AgZnInTe3 (space group Cm, monoclinic) was studied in r²SCAN, where its shear modulus of elasticity equals 17 GPa and its Young's modulus equals 45 GPa. Within r²SCAN, double perovskite Ca2ZnWO6 is found to have a bulk elastic modulus of 157 GPa. Within HSE06, YAlN2 (space group Pmc2_1, orthorhombic) is found to have a HSE06 conduction-band complexity factor of 1, an effective mass m* of electrons along the axis of smallest mass from the HSE06 hybrid functional of 0.23 m_0, a m_e* (HSE06, heaviest direction) of 0.44 m_0, a smallest HSE06-calculated vertical energy difference between the electron band and the next band near the CB edge of 1.31 eV, an assured Fermi surface complexity factor for electrons from HSE06 of 1 and an assured electron density-of-states effective mass (HSE06) of 0.34 m_0. NbMo31O48 (space group R3, rhombohedral) was studied in r2SCAN+U, where its E_form equals -1.9 eV atom⁻¹. melilite-type Sr2MnGe2OS6 was studied in r²SCAN, where its average volume per atom equals 24 Å³/atom. In experiments on it, the volume is 23.42 Å³/atom (293 K, diffraction). Within r2SCAN+rVV10, the (20-3) surface of SiBr2Cl2 (space group C2/c) is found to have an E_surf of 0.1 J/m2. HoCuSeS (space group P3m1, trigonal) was studied in r2SCAN+rVV10, where its E_form equals -1.5 eV atom⁻¹. V4GaSnC2 (space group P-6m2) was studied in r²SCAN, where its average volume per atom equals 13 Å³/atom. Within r2SCAN+DMFT at 600 K, RbCrF6 (space group R-3) (double counting: following, kelvin: 600) is found to have a share of the density of states projected onto magnetic ions at the poorer gap edge in dynamical mean-field theory (0 if there is no gap or a wide band sets it) of 73 %. Ga8O5(BO4)(BO3)3 (space group Cm) was studied in HSE06, where its computed bandgap equals 4.8 eV. In the lab, Ga8O5(BO4)(BO3)3 (C2/m) shows a band gap of 4.46 eV (powder, sol-gel synthesis). Y5InTe4 (space group I4/m, tetragonal) was studied in r2SCAN+rVV10, where its net magnetization equals 0.0 μB/atom. Within r²SCAN, the (10-12) face of ScPdSn (space group P-62c, hexagonal) is found to have an E_surf of 1.2 J/m2. Within r²SCAN, the (1 1 2) face of BeZnGe2As4 (space group I-4, tetragonal) (remark: may be polar) is found to have an E_surf of 0.9 J/m2. Within revTPSS, Nb5N6 (space group P6_3/mcm, hexagonal) is found to have a theoretical density of 7.49 g/cm^3 and a density of states at the Fermi level of 0.41 per eV per atom. K2TlGdI6 (space group C2, monoclinic) was studied in r2SCAN+U ΔSCF, scaled to measurement, where its estimated position of the lowest-energy 4f–5d absorption of trivalent cerium equals 3.23 eV. MgCu3 (space group Pmmn, orthorhombic) was studied in r²SCAN, where its shear modulus of elasticity equals 39 GPa and its Young's modulus equals 104 GPa. Within r²SCAN, Hf5Ge2Si2 (space group Cmce) is found to have an E_form of -0.8 eV atom⁻¹. YAuAl (space group Pnma, orthorhombic) was studied in r²SCAN, where its net magnetization equals 0.0 μB/atom. Within r2SCAN, harmonic, Zr3Tc (space group Immm, orthorhombic) is found to have a softest optical mode frequency at the Γ point (r2SCAN, negative for an unstable mode) of 90 cm⁻¹, a r2SCAN maximum zone-center phonon frequency without the nonanalytic correction of 204 cm⁻¹, a r2SCAN minimum phonon frequency ω_min over cell-doubling modes (< 0 if imaginary) of 58 cm⁻¹, a r2SCAN most negative phonon frequency (0 if no imaginary modes) of 0 cm⁻¹, a maximum phonon wavenumber at the r2SCAN level of 216 cm⁻¹ and a first moment of the normalized r2SCAN phonon density of states of 146 cm⁻¹. Within r2SCAN+rVV10, Ba3In2O5F2 (space group I4/mmm, tetragonal) is found to have a net magnetization of 0.0 μB/atom. Within r2SCAN+rVV10, averaged at 300 K, KNaSiF6 (space group Pnma, orthorhombic) is found to have an avg. m_h* of 9.09 m_0. Within r2SCAN+rVV10, ordered InSb0.75P0.25 (space group Pmm2, orthorhombic) is found to have a net magnetization of 0.0 μB/atom. Within r²SCAN, Na2Zn(PO4)(OH) (space group P2_1/c, monoclinic) is found to have an E_form of -2.1 eV atom⁻¹. Zn7Ni8FeO16 (space group R-3m, rhombohedral) was studied in r2SCAN+U, where its E_form equals -1.4 eV atom⁻¹.